C4H7CdIN2OS2 (P21/c): theory against experiment

Volume
- calculated, r2SCAN+rVV10: 13.8 Å³/atom
- experiment: 14.53 Å³/atom (293 K, diffraction)